Relaxed structures from a DFT study of interstitial B in SrBi2Ta2O9 (Cmc21)

They can include metastable forms and reference structures, such as a clean host or a free molecule. Learned potentials proposed many of the starting structures, and made any amorphous part.

A periodic cell (BBi16O72Sr8Ta16, charge +1), relaxed in r2SCAN with forces of up to 0.53 eV/Å left:
113
Lattice="0 0 -11.1166 0 11.1055 -5.5583 12.5713 -2.7764 0" pbc="T T T"
O 10.447 8.384 -15.486
O 1.68 8.384 -15.384
O 6.265 8.417 -15.123
O 8.613 4.567 -14.236
O 3.934 7.364 -14.112
O 12.549 3.942 -14.017
Ta 10.436 4.18 -14.006
Sr 12.543 6.934 -13.974
Ta 2.099 6.971 -13.989
Bi 7.507 6.931 -13.772
Bi 5.009 9.611 -13.592
Bi 5.145 3.941 -13.418
O 10.364 2.72 -12.689
O 2.147 5.463 -12.744
O 10.378 8.251 -12.711
O 1.665 2.713 -12.605
O 10.785 5.511 -12.606
O 1.694 8.284 -12.595
O 6.295 8.33 -12.39
O 6.509 5.645 -12.316
O 6.382 2.623 -12.238
O 8.743 0.74 -11.453
O 3.94 3.729 -11.329
O 0.012 4.418 -11.348
O 12.492 7.168 -11.266
O 3.933 9.408 -11.339
Sr 0.007 1.345 -11.203
Ta 10.554 1.326 -11.248
Ta 2.099 4.156 -11.234
Sr 12.554 4.172 -11.206
O 8.51 6.55 -11.239
Ta 10.434 6.927 -11.218
Ta 2.082 9.729 -11.22
B 7.322 5.688 -11.082
Bi 7.57 -1.184 -10.805
Bi 4.915 7.295 -10.793
Bi 4.952 1.552 -10.709
Bi 7.941 3.46 -10.568
O 2.105 0.087 -9.955
O 2.097 5.625 -9.96
O 10.593 2.796 -9.912
O 6.51 5.959 -9.938
O 10.408 8.383 -9.934
O 10.917 0.022 -9.841
O 1.67 2.829 -9.837
O 10.815 5.578 -9.836
O 1.702 8.393 -9.845
O 6.281 0.101 -9.577
O 6.22 8.554 -9.585
O 6.153 2.875 -9.46
O 8.616 -0.972 -8.57
O 3.963 7.329 -8.617
O 12.546 -1.652 -8.498
O 3.916 1.748 -8.524
O 8.626 4.382 -8.5
O 0.037 6.741 -8.487
Ta 10.455 -1.369 -8.436
Ta 2.047 1.409 -8.439
Sr 12.564 1.422 -8.42
Ta 10.499 4.17 -8.422
Ta 2.105 6.956 -8.447
Sr 0 9.712 -8.416
Bi 7.489 1.256 -7.96
Bi 7.524 6.794 -8.006
Bi 5.014 9.588 -7.978
Bi 4.901 3.958 -7.885
O 2.036 -0.08 -7.172
O 2.155 5.47 -7.189
O 10.471 8.267 -7.156
O 10.867 -0.053 -7.052
O 1.689 2.73 -7.054
O 10.53 2.701 -7.138
O 10.854 5.507 -7.057
O 1.752 8.272 -7.048
O 6.243 5.475 -6.904
O 6.222 -0.062 -6.766
O 6.265 8.225 -6.82
O 6.23 2.697 -6.733
O 8.611 1.055 -5.764
O 3.937 3.794 -5.775
O 8.607 6.572 -5.76
Ta 10.459 1.373 -5.662
Ta 2.064 4.17 -5.652
O 0.025 4.406 -5.734
Ta 10.457 6.931 -5.659
O 3.959 9.337 -5.704
Ta 2.099 9.707 -5.654
O 0.008 9.945 -5.747
Sr 0.001 1.377 -5.639
Sr 12.568 4.17 -5.633
Bi 7.491 -1.186 -5.258
Bi 5.011 1.599 -5.154
Bi 7.525 4.347 -5.21
Bi 4.968 7.158 -5.236
O 2.132 0.095 -4.394
O 10.496 2.814 -4.353
O 2.089 5.647 -4.391
O 10.884 0.028 -4.297
O 1.711 2.828 -4.275
O 10.881 5.594 -4.288
O 6.272 0.13 -3.999
O 6.299 2.901 -3.968
O 6.269 5.705 -4.047
O 8.641 -0.977 -2.953
O 0.017 1.111 -2.986
Ta 10.488 -1.378 -2.891
Ta 2.1 1.417 -2.868
O 3.952 1.884 -2.907
Sr 0.013 4.196 -2.894
Bi 7.603 1.13 -2.456
O 2.148 -0.083 -1.619
O 10.985 -0.049 -1.538
O 6.289 -0.112 -1.241

A periodic cell (BBi16O72Sr8Ta16, charge +3), relaxed in r2SCAN with forces of up to 0.52 eV/Å left:
113
Lattice="0 0 -11.1166 0 11.1055 -5.5583 12.5713 -2.7764 0" pbc="T T T"
O 10.488 8.403 -15.509
O 1.702 8.351 -15.406
O 6.227 8.505 -15.109
O 12.546 3.901 -14.089
O 3.96 7.334 -14.071
Ta 10.576 4.164 -14.036
Ta 2.124 6.967 -13.991
Sr 0.004 9.745 -14.01
O 8.622 4.514 -13.852
Bi 7.484 7.018 -13.743
Bi 4.995 4.036 -13.588
Bi 4.972 9.623 -13.511
O 10.441 2.687 -12.735
O 2.098 5.477 -12.732
O 10.558 8.247 -12.75
O 1.707 2.71 -12.616
O 10.918 5.467 -12.598
O 1.657 8.271 -12.625
O 6.339 5.542 -12.483
O 6.393 2.802 -12.382
O 6.273 8.28 -12.374
Bi 7.998 4.396 -11.766
O 8.646 6.584 -11.543
O 8.622 0.983 -11.379
O 12.561 1.595 -11.309
O 3.973 3.827 -11.345
Ta 10.49 6.937 -11.252
O 3.94 9.148 -11.302
Sr 0.013 1.359 -11.198
Ta 10.488 1.351 -11.238
Ta 2.112 4.143 -11.231
Sr 0.006 6.903 -11.194
Ta 2.086 9.68 -11.214
O 0.017 9.93 -11.234
Bi 5.07 7.167 -10.809
Bi 7.542 -1.099 -10.735
Bi 5.158 1.746 -10.724
O 10.456 2.819 -9.966
O 10.415 8.396 -9.975
O 2.113 0.045 -9.939
O 1.74 2.807 -9.851
O 2.04 5.605 -9.935
O 10.862 0.028 -9.838
O 10.724 5.574 -9.835
O 1.678 8.338 -9.824
O 6.304 0.208 -9.519
O 6.584 5.407 -9.459
O 6.346 8.334 -9.528
O 6.591 3.011 -9.43
B 7.234 4.222 -9.149
O 3.98 7.265 -8.558
O 8.613 -1.043 -8.508
O 0.047 1.171 -8.505
O 3.983 1.837 -8.544
O 12.46 3.922 -8.468
Ta 10.5 4.121 -8.45
O 8.459 4.251 -8.538
Ta 2.154 6.951 -8.454
Ta 10.476 -1.367 -8.446
Ta 2.116 1.395 -8.443
Sr 0.017 4.144 -8.443
Sr 12.537 6.915 -8.416
Bi 7.558 1.215 -7.88
Bi 7.517 6.916 -7.905
Bi 4.999 9.601 -7.939
Bi 4.773 3.994 -7.723
O 2.182 -0.11 -7.164
O 10.388 2.649 -7.179
O 2.127 5.448 -7.19
O 10.432 8.22 -7.2
O 1.734 2.713 -7.05
O 10.702 5.466 -7.057
O 1.701 8.244 -7.07
O 10.865 -0.057 -7.048
O 6.216 5.506 -6.76
O 6.277 8.292 -6.762
O 6.238 -0.081 -6.725
O 6.256 2.734 -6.717
O 12.545 7.115 -5.751
O 3.938 9.343 -5.809
Sr 12.569 -1.415 -5.659
O 8.598 0.958 -5.68
Ta 10.446 1.357 -5.658
O 12.568 1.644 -5.745
O 3.925 3.811 -5.724
Sr 12.551 4.188 -5.67
O 8.552 6.661 -5.708
Ta 10.415 6.95 -5.672
Ta 2.08 9.699 -5.671
Ta 2.01 4.167 -5.636
Bi 7.444 4.36 -5.261
Bi 7.566 -1.219 -5.184
Bi 4.962 7.181 -5.204
Bi 5 1.535 -5.13
O 2.184 0.044 -4.392
O 10.426 2.848 -4.401
O 2.098 5.624 -4.377
O 10.893 0.04 -4.28
O 1.688 2.804 -4.282
O 10.789 5.591 -4.277
O 6.248 0.043 -3.975
O 6.274 2.894 -3.996
O 6.24 5.699 -4.03
O 12.568 -1.67 -2.981
O 8.616 -0.998 -2.993
O 3.954 1.781 -2.962
Ta 10.487 -1.385 -2.899
Ta 2.098 1.386 -2.881
Sr 0.011 4.147 -2.843
Bi 7.573 1.144 -2.463
O 2.087 -0.096 -1.618
O 10.879 -0.088 -1.504
O 6.222 -0.023 -1.203

A periodic cell (BBi36O162Sr18Ta36, charge +3), relaxed in r2SCAN with forces of up to 0.17 eV/Å left:
253
Lattice="12.5713 8.3291 0 12.5713 -8.3291 0 0 0 -16.6749" pbc="T T T"
Bi 17.596 -1.275 -16.266
Bi 7.555 -1.222 -16.306
Bi 5.016 1.536 -16.305
Bi 20.114 1.534 -16.298
Bi 7.542 4.29 -16.28
Bi 17.589 4.356 -16.32
O 10.444 -2.697 -15.522
O 14.689 -2.709 -15.514
O 2.112 0.071 -15.51
O 23.024 0.071 -15.525
O 10.471 2.848 -15.524
O 14.717 2.847 -15.524
O 10.863 -5.501 -15.397
O 14.26 -5.508 -15.396
O 10.89 0.05 -15.397
O 14.314 0.05 -15.403
O 10.871 5.594 -15.392
O 14.272 5.593 -15.398
O 6.304 -2.693 -15.121
O 18.846 -2.711 -15.097
O 6.271 0.076 -15.11
O 18.864 0.077 -15.105
O 6.289 2.839 -15.101
O 18.835 2.859 -15.147
O 12.56 -7.189 -14.076
O 12.579 -1.635 -14.087
O 8.626 -0.995 -14.108
O 16.529 -1.03 -14.088
O 3.946 1.768 -14.103
O 21.182 1.757 -14.143
O 12.58 3.91 -14.077
O 8.616 4.522 -14.1
O 16.529 4.55 -14.124
Ta 14.666 -6.929 -14.003
Sr 12.571 -4.164 -13.98
Ta 10.471 -1.384 -14.011
Ta 14.674 -1.388 -14.002
Sr 12.581 1.389 -13.986
Ta 23.037 1.391 -14.011
Ta 10.472 4.166 -14.01
Ta 14.677 4.174 -14.01
Sr 12.572 6.942 -13.986
Bi 7.521 -4.354 -13.556
Bi 5.02 -1.567 -13.56
Bi 7.537 1.216 -13.564
Bi 17.564 -4.364 -13.53
Bi 20.111 -1.582 -13.526
Bi 17.586 1.206 -13.543
O 10.458 -2.859 -12.738
O 14.698 -2.859 -12.727
O 2.113 -0.078 -12.728
O 23.007 -0.087 -12.741
O 10.452 2.683 -12.742
O 14.701 2.691 -12.738
O 10.859 -5.611 -12.62
O 14.268 -5.607 -12.616
O 10.878 -0.065 -12.619
O 14.273 -0.058 -12.62
O 10.866 5.487 -12.62
O 14.285 5.494 -12.62
O 6.288 -2.869 -12.359
O 18.816 2.687 -12.36
O 18.815 -2.872 -12.327
O 6.263 -0.083 -12.348
O 18.838 -0.122 -12.346
O 6.291 2.681 -12.332
O 8.619 -4.563 -11.289
O 16.518 -4.585 -11.337
O 12.586 -3.916 -11.292
O 3.947 -1.785 -11.315
O 21.179 -1.788 -11.32
O 8.618 0.978 -11.33
O 16.521 0.993 -11.32
O 12.565 1.621 -11.307
O 12.568 7.168 -11.311
Sr 12.569 -6.96 -11.215
Ta 10.47 -4.186 -11.231
Ta 14.672 -4.179 -11.222
Sr 12.571 -1.403 -11.21
Ta 10.474 1.355 -11.247
Ta 14.667 1.371 -11.232
Sr 12.57 4.151 -11.217
Ta 10.46 6.915 -11.24
Ta 14.665 6.923 -11.232
Bi 7.558 -1.165 -10.826
Bi 17.59 -1.206 -10.823
Bi 5.012 1.549 -10.766
Bi 7.518 4.28 -10.818
Bi 17.567 4.338 -10.829
Bi 20.12 1.562 -10.748
O 10.46 -2.71 -9.951
O 23.055 0.058 -9.959
O 10.447 2.841 -9.966
O 14.649 2.85 -9.955
O 14.749 -2.699 -9.94
O 2.091 0.07 -9.942
O 10.903 -5.5 -9.845
O 14.268 -5.505 -9.832
O 10.871 0.045 -9.84
O 14.265 0.044 -9.844
O 10.86 5.598 -9.838
O 14.248 5.597 -9.845
O 6.292 -2.692 -9.612
O 18.813 -2.729 -9.589
O 18.868 0.035 -9.553
O 6.268 0.06 -9.561
O 6.294 2.839 -9.561
O 18.858 2.919 -9.58
O 21.199 1.777 -8.692
O 8.61 -1.021 -8.555
O 8.595 4.529 -8.594
O 16.508 4.571 -8.58
O 12.556 -7.165 -8.478
Ta 14.668 -6.927 -8.453
O 12.589 -1.643 -8.523
Ta 10.454 -1.373 -8.454
Ta 23.031 1.396 -8.467
O 3.948 1.76 -8.537
O 12.532 3.95 -8.48
Ta 10.456 4.143 -8.484
Ta 14.681 4.181 -8.458
Sr 12.56 6.95 -8.471
Sr 12.56 -4.162 -8.441
Ta 14.641 -1.37 -8.442
O 16.508 -0.865 -8.443
Sr 12.564 1.406 -8.435
Bi 7.567 -4.178 -8.277
Bi 20.104 -1.688 -8.127
Bi 5.057 -1.533 -8.067
Bi 17.613 -4.377 -7.992
Bi 7.552 1.201 -7.962
Bi 17.584 1.053 -7.92
O 10.427 -2.849 -7.173
O 14.676 -2.849 -7.165
O 2.1 -0.072 -7.169
O 22.974 -0.064 -7.176
O 10.434 2.692 -7.184
O 14.687 2.698 -7.187
O 14.272 -5.589 -7.054
O 10.87 -0.058 -7.064
O 14.219 -0.049 -7.061
O 14.265 5.51 -7.061
O 10.759 -5.598 -7.042
O 10.745 5.503 -7.043
O 6.299 -2.857 -6.876
O 18.876 -2.898 -6.798
O 18.934 -0.152 -6.753
O 6.253 -0.081 -6.775
O 6.318 2.687 -6.752
O 19.317 2.816 -6.711
O 16.508 0.928 -5.818
O 8.612 1.004 -5.787
O 12.535 7.192 -5.77
O 16.55 -4.516 -5.743
Ta 10.542 -4.154 -5.657
Ta 14.721 -4.192 -5.673
O 12.505 -3.938 -5.743
O 3.945 -1.76 -5.723
Ta 10.466 1.369 -5.673
Ta 14.666 1.366 -5.679
O 12.562 1.627 -5.74
Sr 12.561 4.125 -5.673
Ta 10.546 6.902 -5.677
Ta 14.652 6.938 -5.678
Sr 12.556 -6.929 -5.648
O 8.545 -4.411 -5.596
O 21.142 -1.478 -5.571
Sr 12.565 -1.386 -5.643
B 19.892 3.292 -5.538
Bi 20.473 0.619 -5.253
Bi 7.524 -1.213 -5.213
Bi 5.03 1.514 -5.184
Bi 7.482 4.259 -5.18
Bi 17.395 4.543 -5.187
Bi 17.534 -1.343 -5.127
O 10.471 -2.671 -4.405
O 14.668 -2.706 -4.411
O 2.078 0.073 -4.407
O 23.055 0.111 -4.428
O 10.448 2.859 -4.408
O 14.694 2.856 -4.424
O 19.178 3.099 -4.386
O 10.829 -5.483 -4.259
O 14.264 -5.491 -4.288
O 10.859 0.058 -4.272
O 14.271 0.053 -4.281
O 10.852 5.602 -4.274
O 14.23 5.612 -4.306
O 18.787 -2.786 -3.967
O 6.214 -2.6 -4.043
O 18.913 -0.066 -3.999
O 6.275 0.106 -3.987
O 6.307 2.828 -3.995
O 16.5 4.573 -3.087
O 12.581 -7.178 -2.967
O 12.583 -1.635 -2.964
O 8.607 -1.024 -2.99
O 16.521 -1.033 -3.031
O 21.176 1.607 -2.987
O 3.943 1.746 -3.021
O 12.581 3.917 -2.979
Ta 14.656 -6.936 -2.889
Sr 12.571 -4.165 -2.85
Ta 10.449 -1.373 -2.886
Ta 14.636 -1.39 -2.889
Sr 12.564 1.386 -2.877
Ta 23.032 1.39 -2.872
Ta 10.454 4.155 -2.881
Ta 14.629 4.168 -2.899
O 8.605 4.496 -2.945
Sr 12.574 6.951 -2.838
Bi 7.605 -4.352 -2.37
Bi 17.579 -4.383 -2.392
Bi 5.04 -1.528 -2.398
Bi 7.55 1.21 -2.408
Bi 20.122 -1.661 -2.335
Bi 17.565 1.122 -2.326
O 10.453 -2.866 -1.631
O 14.692 -2.866 -1.619
O 2.118 -0.084 -1.617
O 23.069 -0.111 -1.624
O 10.482 2.676 -1.625
O 14.697 2.698 -1.64
O 10.855 -5.617 -1.497
O 14.276 -5.611 -1.502
O 10.877 -0.063 -1.494
O 14.278 -0.065 -1.51
O 10.876 5.478 -1.502
O 14.292 5.496 -1.506
O 18.85 2.661 -1.314
O 6.314 -2.88 -1.244
O 18.813 -2.921 -1.17
O 18.859 -0.155 -1.189
O 6.289 -0.1 -1.205
O 6.292 2.649 -1.21
O 16.529 1.008 -0.323
O 8.617 -4.553 -0.241
O 16.52 -4.571 -0.194
O 12.561 -3.931 -0.19
O 3.961 -1.782 -0.173
O 21.195 -1.796 -0.215
O 8.624 1.008 -0.191
O 12.605 1.622 -0.19
O 12.577 7.159 -0.174
Sr 12.57 -6.964 -0.085
Ta 10.48 -4.179 -0.106
Ta 14.676 -4.189 -0.105
Sr 12.578 -1.407 -0.086
Ta 10.466 1.36 -0.108
Ta 14.651 1.377 -0.114
Sr 12.572 4.154 -0.082
Ta 10.48 6.914 -0.108
Ta 14.68 6.923 -0.103

A periodic cell (BBi36O162Sr18Ta36, charge +1), relaxed in r2SCAN:
253
Lattice="12.5713 8.3291 0 12.5713 -8.3291 0 0 0 -16.6749" pbc="T T T"
Bi 7.538 -1.202 -16.288
Bi 5.018 1.569 -16.303
Bi 20.094 1.555 -16.254
Bi 7.543 4.34 -16.277
Bi 17.589 4.331 -16.258
Bi 17.573 -1.23 -16.248
O 23.019 0.117 -15.55
O 10.473 -2.671 -15.53
O 14.64 -2.699 -15.53
O 2.106 0.087 -15.53
O 10.453 2.87 -15.532
O 14.66 2.87 -15.517
O 10.864 -5.483 -15.402
O 14.253 -5.494 -15.417
O 10.876 0.071 -15.4
O 14.224 0.057 -15.396
O 10.87 5.622 -15.389
O 14.275 5.624 -15.41
O 6.303 -2.686 -15.094
O 18.836 -2.681 -15.083
O 6.262 0.1 -15.109
O 18.862 0.096 -15.063
O 6.291 2.869 -15.101
O 18.811 2.865 -15.061
O 12.567 -7.176 -14.093
O 12.562 -1.626 -14.065
O 8.617 -0.997 -14.122
O 16.497 -0.997 -14.13
O 3.944 1.776 -14.127
O 21.189 1.785 -14.081
O 12.568 3.937 -14.084
O 8.616 4.543 -14.111
O 16.513 4.551 -14.095
Ta 10.471 -6.919 -14.009
Ta 14.664 -6.916 -14.024
Sr 12.572 -4.146 -13.99
Ta 10.468 -1.364 -14.006
Ta 14.649 -1.372 -14.008
Sr 12.556 1.413 -13.975
Ta 10.464 4.186 -14.013
Ta 14.658 4.191 -14.007
Sr 12.572 6.961 -13.988
Bi 7.529 -4.309 -13.54
Bi 17.586 -4.328 -13.513
Bi 5.012 -1.536 -13.519
Bi 20.095 -1.535 -13.522
Bi 7.529 1.235 -13.537
Bi 17.578 1.242 -13.525
O 10.444 -2.853 -12.752
O 23.029 -0.092 -12.773
O 10.453 2.696 -12.752
O 14.713 -2.844 -12.748
O 2.107 -0.062 -12.745
O 14.683 2.709 -12.739
O 10.889 -5.602 -12.625
O 14.279 -5.591 -12.634
O 10.865 -0.046 -12.617
O 14.27 -0.041 -12.619
O 10.868 5.497 -12.618
O 14.267 5.51 -12.624
O 18.835 -2.86 -12.323
O 6.296 -2.841 -12.326
O 6.256 -0.07 -12.339
O 18.829 -0.099 -12.348
O 6.304 2.704 -12.324
O 18.801 2.742 -12.348
O 3.949 -1.754 -11.368
O 8.644 -4.561 -11.321
O 16.527 -4.54 -11.342
O 12.596 -3.882 -11.342
O 21.187 -1.751 -11.317
O 8.611 1.005 -11.337
O 16.519 1.025 -11.307
O 12.563 1.64 -11.297
O 12.585 7.179 -11.314
Sr 12.602 -6.953 -11.232
Ta 10.493 -4.17 -11.237
Ta 14.672 -4.163 -11.232
Ta 2.096 -1.387 -11.235
Sr 12.572 -1.376 -11.205
Ta 10.459 1.389 -11.237
Ta 14.668 1.387 -11.23
Sr 12.57 4.168 -11.207
Ta 10.464 6.931 -11.241
Bi 7.526 -1.176 -10.767
Bi 20.15 1.598 -10.806
Bi 7.528 4.338 -10.781
Bi 17.581 4.343 -10.806
Bi 17.598 -1.182 -10.75
Bi 5.014 1.584 -10.739
O 10.471 -2.69 -9.968
O 14.705 -2.687 -9.953
O 2.134 0.083 -9.959
O 23.073 0.098 -10.008
O 10.425 2.873 -9.976
O 14.682 2.865 -9.958
O 10.996 -5.472 -9.87
O 14.285 -5.49 -9.848
O 10.861 0.074 -9.841
O 14.278 0.065 -9.837
O 10.868 5.621 -9.842
O 14.288 5.611 -9.845
O 6.266 -2.674 -9.568
O 18.829 -2.695 -9.565
O 6.26 0.106 -9.555
O 18.882 0.122 -9.553
O 18.842 2.901 -9.618
O 6.304 2.879 -9.549
O 21.294 1.905 -8.865
O 12.597 -7.184 -8.555
O 8.615 -1.025 -8.555
O 3.954 1.788 -8.556
Ta 10.525 -6.907 -8.501
O 12.583 -1.599 -8.533
Ta 10.472 -1.354 -8.466
Ta 14.683 -1.358 -8.451
O 16.528 -0.969 -8.527
O 12.557 3.923 -8.545
Ta 10.474 4.178 -8.461
Ta 14.674 4.184 -8.454
O 16.518 4.538 -8.526
O 8.623 4.591 -8.534
Ta 14.681 -6.92 -8.447
Sr 12.598 -4.123 -8.435
Sr 12.573 1.402 -8.427
Sr 12.578 6.953 -8.447
Bi 7.541 -4.193 -8.147
Bi 17.611 -4.309 -7.974
Bi 20.137 -1.621 -8.019
Bi 7.524 1.215 -7.976
Bi 17.637 1.254 -8.037
Bi 4.999 -1.574 -7.942
O 23.114 -0.111 -7.263
O 10.498 -2.829 -7.19
O 14.666 -2.849 -7.172
O 2.15 -0.076 -7.17
O 10.433 2.693 -7.195
O 14.657 2.71 -7.176
O 10.909 -5.602 -7.086
O 14.258 -5.599 -7.06
O 10.865 -0.045 -7.066
O 14.278 -0.041 -7.053
O 10.896 5.48 -7.061
O 14.246 5.511 -7.067
O 18.988 2.691 -6.913
O 6.306 -2.876 -6.804
O 18.828 -2.834 -6.774
O 6.256 -0.083 -6.768
O 18.934 -0.027 -6.777
O 6.301 2.692 -6.782
Bi 20.652 1.451 -6.076
O 8.648 -4.566 -5.93
O 16.511 -4.564 -5.766
O 3.949 -1.879 -5.757
O 21.208 -1.733 -5.842
O 8.618 0.972 -5.756
O 16.536 1.07 -5.751
Sr 12.556 -6.945 -5.651
Ta 14.677 -4.167 -5.671
Ta 10.476 -4.149 -5.699
O 12.557 -3.93 -5.699
Sr 12.569 -1.382 -5.657
Ta 10.471 1.387 -5.677
Ta 14.682 1.386 -5.676
O 12.551 1.632 -5.744
Ta 10.5 6.924 -5.71
Ta 14.682 6.913 -5.671
O 12.581 7.188 -5.732
Sr 12.573 4.149 -5.643
Bi 7.575 -1.163 -5.182
Bi 5.054 1.605 -5.216
Bi 17.751 4.267 -5.176
Bi 7.539 4.421 -5.152
Bi 17.702 -1.022 -5.122
O 22.968 0.108 -4.476
O 10.415 -2.682 -4.416
O 14.705 -2.692 -4.399
O 2.093 0.077 -4.394
O 10.438 2.871 -4.412
O 14.646 2.857 -4.396
O 10.737 -5.494 -4.283
O 14.243 -5.508 -4.281
O 10.873 0.062 -4.283
O 14.266 0.058 -4.288
O 10.859 5.622 -4.29
O 14.259 5.608 -4.277
O 6.384 -2.761 -3.96
O 18.893 -2.549 -3.97
O 6.275 0.1 -3.995
O 6.29 2.92 -3.996
B 19.794 1.519 -3.93
O 18.971 0.289 -3.757
O 18.95 2.715 -3.764
O 12.432 -7.168 -2.972
O 12.563 -1.636 -2.969
O 8.621 -0.971 -3.002
O 16.523 -0.943 -2.971
O 20.987 1.567 -3.026
O 16.533 4.523 -3.028
O 8.616 4.58 -2.988
Ta 14.692 -6.91 -2.908
Sr 12.517 -4.167 -2.883
Ta 10.469 -1.364 -2.897
Ta 14.676 -1.364 -2.9
Sr 12.567 1.411 -2.885
Ta 22.99 1.373 -2.916
O 3.94 1.768 -2.945
O 12.558 3.93 -2.95
Ta 10.464 4.187 -2.894
Ta 14.684 4.182 -2.898
Sr 12.564 6.95 -2.875
Bi 17.602 -4.305 -2.373
Bi 5.031 -1.554 -2.409
Bi 7.53 1.227 -2.401
Bi 7.531 -4.269 -2.305
Bi 20.126 -1.51 -2.305
Bi 17.471 1.267 -2.188
O 22.943 -0.112 -1.659
O 10.421 -2.852 -1.631
O 14.683 -2.844 -1.63
O 2.035 -0.058 -1.637
O 10.434 2.696 -1.634
O 14.716 2.696 -1.622
O 10.696 -5.617 -1.519
O 14.222 -5.604 -1.526
O 10.872 -0.048 -1.5
O 14.266 -0.045 -1.502
O 10.847 5.504 -1.495
O 14.272 5.504 -1.509
O 18.834 -2.857 -1.179
O 6.283 -2.847 -1.193
O 6.261 -0.088 -1.22
O 6.29 2.698 -1.208
O 18.834 -0.064 -1.103
O 18.802 2.734 -1.084
O 3.942 -1.712 -0.275
O 16.494 -4.55 -0.246
O 12.541 -3.943 -0.236
O 8.608 1.009 -0.213
O 12.567 1.655 -0.204
O 12.546 7.192 -0.2
Sr 12.54 -6.936 -0.111
O 8.576 -4.478 -0.109
Ta 10.436 -4.161 -0.101
Ta 14.644 -4.173 -0.134
O 21.176 -1.769 -0.143
Ta 2.091 -1.386 -0.128
Sr 12.555 -1.405 -0.101
Ta 23.034 -1.394 -0.105
O 16.491 1.011 -0.111
Ta 10.453 1.383 -0.119
Ta 14.611 1.387 -0.094
Sr 12.56 4.177 -0.1
